First-principles data

When NdScO3 (Pnma) is measured, the optical gap is 5.52 eV (extrapolated as a direct edge, at an unstated temperature, by spectroscopic ellipsometry, on a film). Calculations on NdScO₃ in No. 62 with G0W0@r²SCAN (remark: 4f levels left out) yield a lowest direct E_g^QP (G0W0 from r2SCAN) of 6.89 eV and an offset of the smallest direct gap above the band gap in G0W0 starting from r2SCAN of 0.00 eV.
Calculations on a (110)-oriented Ti₃Zn₃C surface in No. 227 with DFT (r2SCAN) yield a surface formation energy of 2.16 J/m^2.
With hybrid DFT (HSE06), we obtain for MgInGaO4 in Imma a theoretical lowest direct bandgap of 3.56 eV.
Calculations on Sr2(CN2)F2 in P-3m1 with the RPA on formation and cohesion (on r²SCAN's orbitals) yield an atomisation energy per atom within the random phase approximation (RPA) of 5.31 eV atom⁻¹ and a formation energy E_f at the RPA level of -2.29 eV atom⁻¹.
With hybrid DFT (HSE06), we obtain for Sr₂MgH₆ in No. 164 a theoretical VBM–CBM gap of 3.73 eV.
Calculations on NaZn₂GaSe₄ in No. 82 with r²SCAN+rVV10 yield an O₂ mass uptake (step 1) of 3.2 %.
With the RPA on formation and cohesion (on r²SCAN's orbitals), we obtain for Ca2InSbO6 in R3 an atomisation energy per atom within the random phase approximation (RPA) of 4.73 eV atom⁻¹.
With DFT (r2SCAN), we obtain for Y₃ScO₆ in No. 206 a crystal density of 4.79 g/cm^3, an energy above the convex hull of competing phases of 29 meV/atom and an atomisation energy per atom of 7.19 eV atom⁻¹.
Calculations on SrAgTeF in P4/nmm with AFQMC on cohesion (with the RPA's size correction) yield an AFQMC cohesive energy of 4.06 eV atom⁻¹ and a proportion of the cohesion energy arising from correlation effects of 34 %.
Experiment gives Li2B2S5 (Cmcm) a volume of 19.45 Å³/atom (diffraction). With DFT (r2SCAN), we obtain for Li₂B₂S₅ in No. 63 a cell volume per atom of 19.9 Å³ per atom.
With DFT (r2SCAN), we obtain for the (10-11) surface of Li4MgGe in P-3m1 a surface formation energy of 0.54 J/m^2.
Calculations on Sr₃Si₂As₄ in No. 15 (carriers: electrons) with PBEsol, with HSE06's band energies yield a mobility of electrons along the most favourable axis, calculated with full matrix elements of 140 cm² V⁻¹ s⁻¹, a μ(m*_DOS/m_0)^(3/2) for electrons of 41 cm² V⁻¹ s⁻¹, a momentum relaxation time τ_m of electrons of 20 fs, a magnitude of the Seebeck coefficient at an electron concentration of 10¹⁸ cm⁻³ in that model of 410 μV/K, an acoustic phonon contribution to electron resistivity (to the nearest 5%) of 5 % and an electron density-of-states effective mass (HSE06) of 0.60 m_0.